Cs2Li3I5 (space group C2/m, #12), (010) facet, 4.7 Å thick film / HSE03+SOC / calculated bandgap energy: 4.59 eV
MgSn4Te5 (space group R-3m), (11-20) surface, 4.4 Å film / DFT (PBEsol) / E_vac − E_CBM: 3.70 eV
D022 TaAl3, Pd_Al defect (site 2 of 2), 1-in-27 replacement / TM (remark: doubtful: it includes the strain energy of another functional's geometry) / ΔE_sub: -0.34 eV
WRh2 (space group Pnma, #62) / WC (remark: doubtful: it includes the strain energy of another functional's geometry) / formation energy from the elements: -0.28 eV/atom
Fe2Co (space group P-3m1, #164) / r²SCAN+rVV10 / calculated bandgap energy: 0.00 eV
BaMgGe (space group P213, #198), (110) facet, 15.3 Å thick film / DFT (LDA) / E_vac − E_CBM: 2.58 eV
In3GaAs4 (space group Pmm2, #25), Al_In defect (site 2 of 2), 1-in-12 replacement / DFT (r2SCAN) / calculated largest energy gap near the Fermi level: 0.327 eV / calculated highest occupied to lowest unoccupied eigenvalue gap: 0.327 eV [measured: undoped In3GaAs4 (alloy, F-43m): band gap = 0.57 eV (13 K, photoluminescence)]
TaNbNi (space group Fmmm), (110) surface, 4.2 Å film / HSE12s / calculated bandgap energy: 0.00 eV
AgIn5Sb (space group I4mm, #107) / PET-OMat-S (machine-learned potential) / volume per atom: 26.2 Å³/atom
In3Al2NP4 (space group Cm, #8), (010) facet, 3.9 Å thick film / DFT (r2SCAN) / E_vac − E_CBM: 3.49 eV
Sc3Ga5N8 (space group I-4m2) / DD-RSH-CAM / median optical transition energy: 7.714 eV
FePdNi4 (space group C2/m, #12), (100) facet, 11.3 Å thick film / DFT (PBEsol) / magnetization M: 0.96 μB/atom
MoOCl3 (space group P21/c, #14), Ta_Mo defect, 1-in-8 replacement / hybrid DFT (HSE06) / calculated largest energy gap near the Fermi level: 2.574 eV / calculated highest occupied to lowest unoccupied eigenvalue gap: 2.574 eV / net magnetic moment of the simulation cell (spin only): 7 μB / maximum local spin moment: 0.470 μB
half-Heusler ErAuSn (space group F-43m) / DFT (PBEsol) / cell length a: 6.661 angstrom [measured: a = 6.605 Å (powder X-ray diffraction)]
NiAl6 (space group R-3), (10-11) surface, 13.8 Å film / hybrid DFT (HSE06) / calculated bandgap energy: 0.00 eV
Cu4C4N4TeSeS2 (space group Cm, #8) / MACE-MPA-0 (machine-learned potential) / vt (polycrystal): 1.593 km/s / θD^el: 198.5 K
Sc2Ag3 (space group I4/mmm, #139) / OFR2 / DOS within ~0.2 eV of EF: 0.646 states/eV per atom
Sr4Mg3Zn2 (space group C2/m, #12), (110) facet, 4.3 Å thick film / r²SCAN+rVV10 / E_vac − EF: 2.55 eV
LaRhGeO (space group P4/nmm, #129) / TM (remark: doubtful: it includes the strain energy of another functional's geometry) / formation energy from the elements: -1.96 eV/atom
Fe2IrRh6 (space group C2/m, #12), (001) facet, 19.3 Å thick film / r²SCAN+rVV10 / magnetization M: 0.89 μB/atom
K4Au2PBi (space group Amm2, #38) / hybrid DFT (HSE06) / cell length a: 6.650 angstrom / b: 10.34 angstrom / lattice constant c: 7.631 angstrom / mass per unit volume: 5.003 g cm⁻³ / mean nearest-neighbour distance: 2.952 angstrom / mean separation ⟨d⟩ between bismuth and its 2 closest neighbors: 2.751 angstrom
Cd8S6SeTe (space group R3m, #160), v_Cd^0 defect (site 7 of 8), calculated in a cell of 48 atoms / hybrid DFT (HSE06) / calculated largest energy gap near the Fermi level: 1.222 eV / calculated highest occupied to lowest unoccupied eigenvalue gap: 0.000 eV
Mn2Ga5, film with its surfaces parallel to the (100) planes, ≈9-Å-thick layer / hybrid DFT (HSE06) / calculated bandgap energy: 0.00 eV
ScTi3 (space group P63/mmc, #194), v_Sc^0 defect, 24-atom cell, Ti-rich growth conditions / DFT (r2SCAN) / E_form: 3.29 eV